At the rev-vdW-DF2 level, trigonal ordered W0.25Mo0.75Se1.5Te0.5 (P3m1) (+1% uniaxial strain along [1-100]) shows a cell parameter a of 3.382 Å, a unit cell dimension c of 26.54 Å, a calculated density of 7.628 g/cm³, a mean nearest-neighbour distance of 2.577 Å, a shortest Se–neighbor distance in the first coordination shell of 2.542 Å and a distance from selenium to the furthest atom in its first coordination sphere of 2.566 Å.
According to HSE06@PBE, orthorhombic ordered Ba0.5Sr0.5ZrO3 (Amm2) (+1% uniaxial strain along [001]) has a calculated smallest valence-to-conduction band gap at the same k-point of 5.430 eV.
At the GGA-PBE level, FeSi-type RuSi (P213) (-0.75% uniaxial strain along [001]) shows a V/N of 13.3 A^3/atom.
At the GGA-PBEsol level, ZrPtSi (Pnma) (+0.75% biaxial strain in the (001) plane) shows a strain energy of 2.001 meV/atom and a half-trace of the in-plane stress tensor (compression negative) of 2.644 GPa.
According to DFT-LDA, AgI (F-43m) has a V/N of 32.0 A^3/atom. As measured, AgI (F-43m) has a volume of 34.31 Å³/atom (diffraction).
According to DFT-LDA, zinc-blende ZnS (F-43m) has a G_Hill of 35.38 GPa, a Young's modulus (Voigt–Reuss–Hill average) of 92.79 GPa, a C11 of 111.6 GPa, a C12 of 67.17 GPa and a C44 of 48.33 GPa. In the lab, it shows a shear modulus of 30.9 GPa (isotropic average of measured elastic constants), a Young's modulus of 74 GPa (polycrystal, standard CVD), a C11 of 107.9 GPa (cubic, single crystal, 298 K), a C12 of 65 GPa (sphalerite, single crystal, 298 K) and a C44 of 44.83 GPa (zinc blende).
According to GGA-PBEsol, HfZrTi2O8 (I-4m2) has a V/N of 12.1 A^3/atom.
According to GFN1-xTB (tight binding), an atomically thin sheet of NbSSe (+0.5% biaxial strain in its plane) has an electronic density of states near the Fermi level (within about 0.2 eV) of 1.544 states/eV per atom, a strain energy of 0.502 meV/atom and an average in-plane stress (tensile positive) of 0.356 N/m.
According to rev-vdW-DF2, trigonal ordered W0.5Mo0.5Se0.5Te1.5 (P3m1) (-2.25% biaxial strain in the (0001) plane) has a cell parameter a of 3.399 Å, a unit cell dimension c of 13.96 Å, a calculated density of 8.813 g/cm³, a mean nearest-neighbour distance of 2.662 Å, a shortest Te–neighbor distance in the first coordination shell of 2.716 Å and a distance from tellurium to the furthest atom in its first coordination sphere of 2.719 Å.
According to GGA-PBEsol, L10 TiGa (P4/mmm) (-1.2% biaxial strain in the (001) plane) (remark: without LO-TO splitting) has a highest phonon wavenumber at q = 0 (without LO–TO splitting) of 275 cm-1.
According to GGA-PBEsol, ZrPbS (P4/nmm) (-3% biaxial strain in the (001) plane) has a V/N of 20.4 A^3/atom.
At the PET-OMat-S (machine-learned potential) level, monoclinic Si8C5Ge3 (Cm) (-1.2% uniaxial strain along [001]) shows a V/N of 13.8 A^3/atom.
At the PBE+D3 level, Zn5S3Se2 (R3m) (-1.2% uniaxial strain along [1-100]) shows a calculated smallest valence-to-conduction band gap at the same k-point of 1.931 eV.
According to GGA-PBE, cubic strontium fluoride (Fm-3m) (+1% biaxial strain in the (110) plane, other dimensions held) has a lowest zone-center optical phonon frequency (negative if imaginary) of 180.8 cm-1 and a mean clamped-ion dielectric constant of 2.201. Experimentally, SrF2 (Fm-3m) has an electronic permittivity of 2.07 (on a single crystal).
At the GGA-PBEsol level, trigonal PbSi3Ge4 (P3m1) (-3% biaxial strain in the (0001) plane) shows a cell parameter a of 3.891 Å, a unit cell dimension c of 27.43 Å, a calculated density of 5.373 g/cm³, a mean nearest-neighbour distance of 2.416 Å, a shortest Ge–neighbor distance in the first coordination shell of 2.379 Å and a distance from germanium to the furthest atom in its first coordination sphere of 2.733 Å.
At the GFN1-xTB (tight binding) level, ω-titanium (remark: without LO-TO splitting) shows a highest phonon wavenumber at q = 0 (without LO–TO splitting) of 281 cm-1.
At the r²SCAN level, stannite-type copper manganese tin selenide shows an electronic density of states near the Fermi level (within about 0.2 eV) of 0.098 states/eV per atom, a spin polarisation in the vicinity of the Fermi level of 11.55 % and a maximum site-projected spin moment of 4.160 μ_B.
At the HSE level, C40 chromium disilicide (P6_222) shows a calculated smallest valence-to-conduction band gap at the same k-point of 1.547 eV. As measured, it has a smallest direct gap of 0.67 eV (optical absorption).
At the SevenNet-l3i5 (machine-learned potential) level, orthorhombic ZrTaC2 (Pmm2) (-2.25% biaxial strain in the (001) plane) shows a V/N of 11.8 A^3/atom.
At the GGA-PBE level, tetragonal LuNi2B2C (lutetium nickel borocarbide) (I4/mmm) shows a V/N of 10.6 A^3/atom.
According to PBE+U, monoclinic MnTi3O7 (P2_1/m) has a cell parameter a of 6.588 Å, a lattice parameter b of 3.678 Å, a unit cell dimension c of 10.92 Å and a lattice angle β of the conventional cell of 94.50 °.
According to HSE, an atomically thin sheet of MnPTe3 has a maximum site-projected spin moment of 4.368 μ_B.
According to DFT-LDA, orthorhombic SnC2O6 (C222) has a calculated smallest valence-to-conduction band gap at the same k-point of 2.287 eV.
According to MACE-MPA-0+D3(BJ) (machine-learned potential), cubic Cs2CuInI6 (Fm-3m) (at 2 GPa) has a V/N of 36.3 A^3/atom.